First-principles data

AlB2-type scandium diboride (P6/mmm, no. 191) by r²SCAN => unit-cell parameter a 3.147 Å, unit-cell edge length c 3.533 Å, density 3.649 g/cm³, average distance from each atom to its closest neighbor 2.056 Å; vs experimental value: a = 3.146, c = 3.518 Å (hexagonal), density 3.67 g/cm³ (hexagonal, theoretical density)
Nb₂Si₃C₅ (I4̄m2, no. 119), -2.4% biaxial strain in the (001) plane by r²SCAN => unit-cell parameter a 3.118 Å, unit-cell edge length c 23.72 Å, density 4.754 g/cm³, average distance from each atom to its closest neighbor 1.932 Å, shortest C nearest-neighbour distance 1.882 Å, longest C–neighbour distance in the first coordination sphere 2.091 Å
BaSrNH (Cm, no. 8), +2% biaxial strain in the (010) plane by r²SCAN => unit-cell parameter a 6.779 Å, lattice parameter b 11.32 Å, unit-cell edge length c 6.856 Å, density 4.546 g/cm³, average distance from each atom to its closest neighbor 2.662 Å, shortest N nearest-neighbour distance 2.575 Å
BaSr₂CaS₄ (Cmmm, no. 65), -1% biaxial strain in the (001) plane by HSE06 => unit-cell parameter a 8.478 Å, lattice parameter b 11.98 Å, unit-cell edge length c 4.302 Å, density 3.657 g/cm³, average distance from each atom to its closest neighbor 2.949 Å, shortest Ba nearest-neighbour distance 3.104 Å
TlSnSbBr6 (P312) by HSE06 => unit-cell parameter a 7.485 Å, unit-cell edge length c 7.303 Å, density 4.331 g/cm³, average distance from each atom to its closest neighbor 2.897 Å, shortest Sb nearest-neighbour distance 2.813 Å, longest Sb–neighbour distance in the first coordination sphere 2.813 Å
Ti₂Nb₃Ru₅ (P4/mmm, no. 123) by r²SCAN => unit-cell parameter a 3.080 Å, unit-cell edge length c 16.02 Å, density 9.613 g/cm³, average distance from each atom to its closest neighbor 2.685 Å
Wadsley–Roth Nb₁₂WO₃₃, -0.5% biaxial strain in the (100) plane by HSE06 => unit-cell parameter a 22.43 Å, lattice parameter b 3.790 Å, unit-cell edge length c 17.69 Å, density 4.822 g/cm³, average distance from each atom to its closest neighbor 1.842 Å, shortest Nb nearest-neighbour distance 1.770 Å; vs experimental value: Nb12WO33 (C2): a = 22.3, b = 3.828, c = 17.749 Å (single crystal, single-crystal X-ray diffraction, on the paper's own axes)
BaHfN2 (P4/nmm) by HSE06 => unit-cell parameter a 4.107 Å, unit-cell edge length c 8.402 Å, density 8.056 g/cm³, average distance from each atom to its closest neighbor 2.224 Å; vs experimental value: a = 4.128, c = 8.382 Å (powder, diffraction)